1. CsRbLiBiO4 (Cmc2_1, no. 36): r2SCAN theoretical band gap 2.27 eV
2. Rb3Ga5Al4 (I-4m2, no. 119): HSE06 theoretical band gap 0.38 eV
3. HoCu3Cl6 (P31m, no. 157): HSE06 (remark: 4f levels left out) theoretical band gap 4.17 eV
4. CaAl2Te4 (I-4, no. 82): DD-r2SCANH with spin-orbit coupling theoretical band gap 3.19 eV
5. Cu2Zr2Te5 (C2/m), no spin: r2SCAN theoretical band gap 0.00 eV
6. BaAl3Ge (I4mm, no. 107): r2SCAN theoretical band gap 0.00 eV
7. K3AlF6 (Fm-3m): HSE06 theoretical band gap 8.83 eV
8. TiNb2Sn (F-43m, no. 216): r2SCAN theoretical band gap 0.00 eV
9. RbLiSe (P4/nmm, no. 129): HSE06 theoretical band gap 3.38 eV
10. CaZrO2 (R-3m): r2SCAN theoretical band gap 0.00 eV
11. Cd7In2Te10 (C2, no. 5): DD-RSH-CAM with spin-orbit coupling theoretical band gap 1.52 eV
12. yellow TlI: an optimally tuned hybrid with spin-orbit coupling theoretical band gap 2.59 eV [experiment: band gap = 2.79 eV]
13. Li2TaSbO6 (P2/c, no. 13): DD-r2SCANH with spin-orbit coupling theoretical band gap 6.33 eV
14. CaCdSb2 (P21/m): r2SCAN+rVV10 theoretical band gap 0.00 eV
15. CsAg4Sb2 (Cmmm): r2SCAN theoretical band gap 0.00 eV
16. BiScO4 (Cmmm, no. 65): HSE06 theoretical band gap 1.75 eV
17. Y2HfO5 (Cmcm, no. 63): HSE06 theoretical band gap 5.82 eV
18. KNa2Bi (Fm-3m, no. 225): HSE06 theoretical band gap 0.53 eV
19. LiAlI4 (I-4, no. 82): DD-RSH-CAM with spin-orbit coupling theoretical band gap 5.55 eV
20. TlNi2S3 (P-3m1, no. 164): HSE06 theoretical band gap 0.98 eV
21. NbNS (Pmmn, no. 59), start: r²SCAN: GW (G0W0@r2SCAN) theoretical band gap 1.02 eV
22. Ga2BAs3O12 (C2, no. 5): HSE06 theoretical band gap 5.92 eV
23. KBa6Rh2As (P-3m1): r2SCAN theoretical band gap 0.00 eV
24. K3CaIrH6 (P312, no. 149): r2SCAN theoretical band gap 0.00 eV
25. K2PdTe2 (Immm, no. 71): HSE06 theoretical band gap 1.15 eV
26. BaMg3Ge2 (P4/nmm): r2SCAN theoretical band gap 0.00 eV
27. trigonal KLiSO4: evGW0 theoretical band gap 9.51 eV
28. Hg2SO4 (P2/c, no. 13), start: r²SCAN: GW (G0W0@r2SCAN) theoretical band gap 3.94 eV
29. Sm3NbO7 (Ama2, no. 40): HSE06 (remark: 4f levels left out) theoretical band gap 4.37 eV
30. ordered Sn0.5Si0.5 (P6_3mc, no. 186): HSE06+D3 theoretical band gap 0.81 eV
31. Cs3ZnAlO4 (C2, no. 5): r2SCAN theoretical band gap 3.23 eV
32. Li2GeO3 (Cmc2_1, no. 36): r2SCAN theoretical band gap 4.48 eV [experiment: optical gap = 6.0 eV]